Simulation summary

Se (P2$_1$, #4)
functional: PET-MAD-S 1.6+D3(BJ) (machine-learned potential)
remark: doubtful; without LO-TO splitting
ω$_{max}$(Γ): 262 cm⁻¹
measured: Se (P3221): highest zone-centre phonon = 237 cm⁻¹ (Raman-active A1 mode)

Hf2ZrVN4 (Pmmm)
functional: DFT-PBEsol
remark: without LO-TO splitting
ω$_{max}$(Γ): 588 cm⁻¹